Simulation summary

optB88-vdW gives TaReS2Se2 [P3m1] a bulk modulus B0 of 51 GPa. MACE-MPA-0 (machine-learned potential) gives hexagonal Al1 Si3 Sr2 [#187] a bulk modulus B0 of 54 GPa. DFT (PBEsol) predicts that trigonal O4 Si1 Zn2 [#164] has a bulk modulus B0 of 138 GPa. hybrid DFT (HSE06) predicts that Tl2SnSTe2 [P3m1] has a bulk modulus B0 of 20 GPa. MACE-MPA-0 (machine-learned potential) predicts that Au2Cu2SnSb [I4mm] has a bulk modulus B0 of 79 GPa. hybrid DFT (HSE06) gives tetragonal intermetallic BaIn2Ga2 [#139] a bulk modulus B0 of 44 GPa. MACE-MPA-0 (machine-learned potential) predicts that monoclinic Ba2 Ge3 Rh2 Si3 [#5] has a bulk modulus B0 of 84 GPa. DFT (PBEsol) predicts that Hf2MnIr [Fm-3m] has a bulk modulus B0 of 210 GPa. DFT (PBEsol) predicts that orthorhombic In1 O4 P1 [#20] has a bulk modulus B0 of 8 GPa. As measured, In1 O4 P1 (Cmcm) has a bulk modulus of 97 GPa (powder, synchrotron XRD in a diamond anvil cell). HSE03 predicts that monoclinic Ga2Al3As5 (gallium aluminum arsenide) [#8] has a bulk modulus B0 of 73 GPa. SevenNet-0 (machine-learned potential) predicts that KPS [P21/m] has a bulk modulus B0 of 17 GPa. DFT (PBEsol) predicts that Zr2PtH2 [I4/mmm] has a bulk modulus B0 of 159 GPa.